Calculated properties

| crystal | space group | system | method | remark | result | measured |
|---|---|---|---|---|---|---|
| TaMoCN | P3m1, trigonal | boron dopant on a carbon site (site 2 of 2), x_B = 12.5% | DFT (r2SCAN) | - | cell length a 2.939 Å; c 11.51 Å; average distance from the impurity site to the 6 nearest atoms 2.244 Å; relative change in mean atomic volume 0.598 % | - |
| ilmenite-type ZnTiO3 | - | (10-11) surface plane, 8.4 Å slab | HISS | - | IP 8.36 eV | - |
| MgAuSb | F-43m, cubic | - | SevenNet-l3i5 (machine-learned potential) | - | shear modulus (VRH average) 13.78 GPa; aggregate Young's modulus Y (VRH) 38.81 GPa; elastic stiffness coefficient c11 85.09 GPa; elastic stiffness coefficient c12 62.82 GPa; elastic stiffness coefficient c44 15.90 GPa; ν_H 0.408 | - |
| ScAgSnS4 | Imma, orthorhombic | bismuth dopant on a tin site, substituted fraction x = 1/4 | DFT (PBEsol) | doubtful | calculated widest DOS gap near the Fermi level E_F 0.292 eV | - |
| NbS | P-3m1, trigonal | gold dopant on a niobium site, substituted fraction x = 1/18 | DFT (r2SCAN) | - | density of states N(E) averaged over approximately E_F ± 0.4 eV 0.534 states/eV per atom | - |
| Fe2Ir5Ni2 | - | (001) film, about 11 Å thick (on the ordered crystal's own axes), with Mn for the outermost Fe | DFT (r2SCAN) | - | work function Φ 4.99 eV | - |
| InAsP2Se6 | P21, monoclinic | - | hybrid DFT (HSE06) | - | crystallographic density D_x 4.191 g/cm3; average nearest-neighbor distance ⟨d_NN⟩ 2.302 Å; cell length a 6.844 Å; lattice parameter b 8.297 Å; c 10.14 Å; interaxial angle β in the conventional cell 93.05 degrees | - |
| Hf2TiSe4Te2 | C2/m, monoclinic | 2D slab, N = 2 layers | r2SCAN+D3(BJ) | - | average nearest-neighbor distance ⟨d_NN⟩ 2.658 Å; vertical distance between the top and bottom atoms 10.12 Å; mean interlayer distance 6.474 Å | - |
| Ca2Pt3CuAl4 | C222, orthorhombic | cadmium dopant on an aluminum site (site 1 of 3), substituted fraction x = 1/12 | DFT (r2SCAN) | - | density of states N(E) averaged over approximately E_F ± 0.4 eV 0.437 states/eV per atom | - |
| In2NSb | Pmc21 | - | DFT (r2SCAN) | - | bulk modulus B_0 72 GPa | - |
| Cu2InGaS4 | I-42m | Ag substituting for Cu, 1 in 8 | hybrid DFT (HSE06) | doubtful: it includes the strain energy of another functional's geometry | substitution energy E_sub 0.53 eV | - |
| ordered MgZr0.5Ti0.5O3 | R3, rhombohedral | - | DFT (PBEsol) | - | ΔH_f -3.12 eV per atom | - |
| L1₁-ordered PtCu | - | cadmium dopant on a platinum site, x_Cd = 6.25% | DFT (r2SCAN) | - | density of states N(E) averaged over approximately E_F ± 0.4 eV 0.462 states/eV per atom | - |
| CaTiO3 | R-3, rhombohedral | - | PET-OMAD-S (machine-learned potential) | - | volume 11.9 Å^3/atom | CaTiO3 (Pnma): volume = 11.18 Å³/atom (diffraction) |
| Y2PdGe2 | P4/mbm, tetragonal | (1 0 0) surface plane, 13.5 Å slab | r2SCAN+SOC | - | work function Φ 3.24 eV | - |
| tetragonal SrMoO4 | - | hafnium dopant on a strontium site, substituted fraction x = 1/4 | DFT (r2SCAN) | - | cell length a 5.250 Å; c 11.45 Å; average distance from the impurity site to the 8 nearest atoms 2.228 Å; relative change in mean atomic volume -10.36 % | - |